First-principles data

We ran r2SCAN+rVV10 on the (101) surface of ZnIn2SnP4 (space group I-4) and found that its surface energy is 1.03 J/m2.

We ran DFT-r2SCAN on AgMg2AlS4 (space group I-42m, no. 121) and found that its density is 2.96 g/cm³, its energy above competing phases is 7 meV/atom and its cohesive energy is 3.99 eV/atom.

When RaSrNb4N8 (space group P-31m) is calculated with DFT-HSE06, the calculated least direct gap is 3.44 eV.

We ran DFT-r2SCAN on Sc10OS13 (space group Pm, no. 6) (NM calculation) and found that its formation energy is -2.25 eV/atom.

We ran DFT-r2SCAN on YPd3S4 (space group Pm-3n, no. 223) and found that its density is 6.00 g/cm³, its energy above competing phases is 4 meV/atom, its cohesive energy is 4.58 eV/atom and its states at Fermi level is 0.42 per eV per atom.

We ran DFT-r2SCAN on Na6Pb3P4S16 (space group R3m, no. 160) and found that its bulk modulus is 25 GPa.

We ran DFT-PBEsol on Fe3Co5 (space group Cmmm) (compare: elements) and found that its volume in PBEsol is 10.86 Å³ per atom, its formation energy in PBEsol is 0.023 eV per atom and its largest moment on an atom in PBEsol is 2.67 μB.

We ran DFT-r2SCAN on YMg2Pd5 (space group I4/mmm, no. 139) and found that its formation energy is -0.78 eV/atom.

When mullite-type Al5O6(BO3) is calculated with DFT-HSE06, the net magnetic moment is 0.00 μB/atom.

We ran DFT-r2SCAN on the (-111) surface of LuMoO4 (space group P-1, no. 2) and found that its surface energy is 1.02 J/m2.

When LaIr2Si2 (space group I4/mmm) is calculated with DFT-PBEsol, the calculated band gap is 0.00 eV. In experiments on LaIr2Si2 (P4/nmm), the band gap is 0 eV (a metal, no gap).

We ran DFT-r2SCAN on Pr2SiP (space group Cmcm, no. 63) and found that its density is 5.43 g/cm³, its energy above competing phases is 7 meV/atom and its states at Fermi level is 0.35 per eV per atom.